Computed values

GaHfRh2 (space group No. 71) / HSE06 / mean atomic volume 15.3 Å³/atom
O2Se (space group No. 41) / HSE06+D3(BJ) / mean atomic volume 16.1 Å³/atom; vs observed: O2Se (P42/mbc): volume = 14.75 Å³/atom (286 K, diffraction)
CuO3Si (space group No. 51), -1% biaxial strain in the (001) plane / r2SCAN+rVV10 (remark: not the ground state) / magnetic moment 0.20 μB/atom
rock-salt CaTe, +4.5% biaxial strain in the (110) plane, other dimensions held / r2SCAN / mean NN distance 3.267 Å / shortest center-to-vertex distance in the Te coordination polyhedron 3.267 Å / maximum first-shell bond length around tellurium 3.338 Å